DFT results

At the PBE level, CoSnO3 (space group R32, rhombohedral) shows a maximum local spin moment of 2.455 Bohr magnetons. At the PBE level, Li2MgMn3O8 (space group R-3m, rhombohedral) shows a maximum local spin moment of 2.466 Bohr magnetons. In experiments on Li2MgMn3O8 (cation-ordered cubic spinel, P4332), the ordered moment is 3 μB (powder, for Mn, 1.8 K, SQUID magnetisation isotherm up to 7 T). At the PBEsol level, neutral Vac_{Ga} (site 2 of 2) in ordered Ga0.5Al0.5P (space group P1, triclinic) (32-atom simulation cell) shows a maximum local spin moment of 0.180 Bohr magnetons. At the PBE level, BaCrO2 (space group P4/mmm, tetragonal) shows a maximum local spin moment of 3.012 Bohr magnetons. According to PBE, C_{N} (site 4 of 4) in AlBN2 (space group R3m, rhombohedral) (1 out of 16) has a maximum local spin moment of 0.286 Bohr magnetons. At the PBEsol level, LiCrPBr (space group P3m1) shows a maximum local spin moment of 2.920 Bohr magnetons. At the PBE level, a neutral Zr vacancy (6-fold site) in Zr3Hf3N8 (space group Imm2) (28-atom cell) shows a maximum local spin moment of 0.277 Bohr magnetons. At the PBE level, a sheet of MnBi2Se2Te2 (space group R-3m) (2 layers) shows a maximum local spin moment of 4.226 Bohr magnetons. According to PW91, a sheet of H2NiO2 (space group P-3m1) (3 layers) has a maximum local spin moment of 1.630 Bohr magnetons. According to PBEsol, Cd_{Ga} in GaAl2N3 (space group P3m1, trigonal) (1 out of 4) has a maximum local spin moment of 0.211 Bohr magnetons. According to LDA, PbMnCl2I2 (space group P2/m, monoclinic) has a maximum local spin moment of 4.272 Bohr magnetons. At the r2SCAN+rVV10 level, MnCr2S4 (space group I41/amd, tetragonal) shows a maximum local spin moment of 4.257 Bohr magnetons. As measured, MnCr2S4 (Fd-3m) has an ordered moment of 4.7 μB (powder, for Mn, 4.2 K, neutron diffraction). At the LDA level, an ultrathin sheet of MnBi2P2I2 (space group R-3m, rhombohedral) (1 layer thick) shows a maximum local spin moment of 4.093 Bohr magnetons. At the WC level, the (11-20) facet of FeMnSSe (space group R3m, rhombohedral) (slab thickness = 3.5 Å) shows a maximum local spin moment of 3.302 Bohr magnetons. At the PBE level, neutral Vac_{Sn} in ordered Sn1.5Ge1.5N4 (space group P-6, hexagonal) (28-atom simulation cell) (remark: doubtful) shows a maximum local spin moment of 0.566 Bohr magnetons. According to r2SCAN, a sheet of TiBr3 (space group R-3) (1 layer) has a maximum local spin moment of 0.920 Bohr magnetons. At the LDA level, an ultrathin sheet of CrSBr (space group Pmmn, orthorhombic) (2 ML) shows a maximum local spin moment of 2.713 Bohr magnetons. According to HSEsol, an ultrathin sheet of MnPtSe2S2 has a maximum local spin moment of 3.590 Bohr magnetons. According to PBE, neutral Vac_{Cl} in CsKTeCl6 (space group F-43m, cubic) (36-atom simulation cell) has a maximum local spin moment of 0.301 Bohr magnetons. According to PBE, the (001) surface of FeF2 (space group P42/mnm) (5.6 Å film) (remark: not the ground state) has a maximum local spin moment of 3.678 Bohr magnetons. At the r2SCAN level, neutral Vac_{C} (site 2 of 2) in 4H-SiC (72-atom simulation cell) shows a maximum local spin moment of 0.100 Bohr magnetons. At the AM05 level, CoMgCr4O8 (space group F-43m, cubic) (remark: not the ground state) shows a maximum local spin moment of 2.846 Bohr magnetons. According to HSE06, CrF3 (space group R-3c, rhombohedral) has a maximum local spin moment of 2.434 Bohr magnetons. As measured, it has an ordered moment of 3 μB (rhombohedral VF3 type, for Cr, neutron diffraction). According to PBE, H4FeO2Cl2 (space group C2/m, monoclinic) has a maximum local spin moment of 3.566 Bohr magnetons. According to r2SCAN, LiCo2O4 (space group P2/m) has a maximum local spin moment of 0.527 Bohr magnetons. At the HSE06 level, O'3-NaNiO2 (space group C2/m) shows a maximum local spin moment of 0.884 Bohr magnetons. In experiments on it, the ordered moment is 1 μB (monoclinic Jahn-Teller distorted layered structure, powder, for Ni, neutron diffraction). At the HSE06 level, LiBa3Ru2O9 (space group P63/mmc, hexagonal) (remark: not the ground state) shows a maximum local spin moment of 1.279 Bohr magnetons. At the r2SCAN+rVV10 level, C15b ZrNi5 shows a maximum local spin moment of 0.680 Bohr magnetons. At the vdW-DF2 level, GeCr2SiTe6 (space group R3) shows a maximum local spin moment of 3.285 Bohr magnetons. According to LDA, the (11-20) surface of MnZnSe2 (space group P3m1) (4.0 Å film) has a maximum local spin moment of 4.739 Bohr magnetons. At the optB86b-vdW+U level, CdMnTe2 (space group Cm, monoclinic) shows a maximum local spin moment of 4.488 Bohr magnetons. According to r2SCAN+D3(BJ), MgCuO3 (space group R-3) has a maximum local spin moment of 0.537 Bohr magnetons.